{"formula": "A15-type V₃Ge", "case": "[110] axis strained uniaxially by -1.2%", "experiment": "unstrained V3Ge (Pm-3n): volume 13.65 Å³/atom (diffraction)", "xc": "DFT (PBEsol)", "volume [Å³ per atom]": 13}
{"formula": "K₂HfF₄Cl₂", "sg": "C2/m, No. 12", "xc": "vdW-DF3-opt1", "formation energy [eV per atom]": -3.1}
{"formula": "ordered Mg₀.₁₂₅Cd₀.₈₇₅S₀.₁₂₅Se₀.₈₇₅", "sg": "P3m1, No. 156", "case": "-1% (0001) biaxial strain", "xc": "HSE06 hybrid DFT", "strain normal to the (0001) plane [%]": 0.857}
{"formula": "Ta₅Pt", "sg": "C2/m, No. 12", "xc": "r²SCAN+SOC", "density of states within about 0.2 eV of the Fermi level [states/eV per atom]": 0.599}